Simulation summary

[DFT (PBE)] Y2Sc2InN5 (No. 139), C on the N site (C_N) (next to 5 Sc and 1 Y), 20% C-doped: lattice parameter a = 3.365 Å, c lattice constant = 23.89 Å, mean distance between the dopant and its 6 nearest neighbours = 2.377 Å, relative change in volume per atom = 2.206 %
[rigid-ion Morse (force field)] ZrO2 (Pca21), (100) surface, 10.5 Å film: surface energy per unit area = 2.4 J/m²; vs measured: ZrO2 (monoclinic, P21/c): mean surface energy = 2.9 J/m² (surface enthalpy, hydrated surface, averaged over facets, calorimetry on nanoparticles)
[DFT (PBE)] ordered GaP0.5As0.5 (No. 5), neutral As vacancy defect (Vac_As) (site 3 of 3), supercell of 36 atoms (remark: doubtful: the moment doesn't fit the electron count, so bands are partly filled on this k-mesh): net spin magnetization integrated over the cell = 0.833 μB, largest local magnetic moment (spin contribution) = 0.060 μB
[DFT (PBE)] Hg3SSeTe (No. 156), (11-20) surface plane, 4.5 Å thick: EA = 4.2 eV
[DFT (PBEsol)] TaInSe2 (No. 187), (11-20) surface plane, 8.5 Å thick: WF = 4.3 eV
[SevenNet-l3i5 (machine-learned potential)] SrHfSb2Te2 (No. 25), neutral Sr-on-Te antisite defect (Sr_Te) (9-fold site), biaxial ε∥ = -0.75%, (100) plane in the ordered lattice's basis, cell size 24 atoms, μi at pure-element values: ΔEf = 0.7 eV
[DFT-LDA] VMoC (No. 119), (100) surface plane, 6.2 Å thick: WF = 4.8 eV
[PET-OMAD-S (machine-learned potential)] AgCuAs2S2 (No. 31) (remark: without LO-TO splitting): ω_max(Γ) = 376 1/cm
[DFT (PBEsol)] BiInAsSb (No. 160), neutral Bi-on-As antisite defect (Bi_As), supercell of 28 atoms: average outward relaxation of the first-neighbor shell around the defect = 0.218 Å, max. displacement of host atoms = 0.278 Å
[DFT (PBE)] AuInSn (No. 12): lowest zone-center optical phonon frequency (negative if imaginary) = 23.40 1/cm
[r2SCAN meta-GGA] Sr3P4 (Fdd2): lattice parameter a = 14.33 Å, b lattice parameter = 17.43 Å, c lattice constant = 5.860 Å, theoretical density = 3.511 g/cm^3, mean nearest-neighbour distance = 2.583 Å, minimum distance between any two atoms = 2.227 Å; vs measured: a = 14.3, b = 17.372, c = 5.839 Å (diffraction, on the paper's own axes)
[r2SCAN+D4] AgCuIn4 (No. 97), Mg on the Ag site (Mg_Ag), 12.5% Mg-doped (remark: doubtful): N(E) within ~0.4 eV of EF = 0.385 states/eV per atom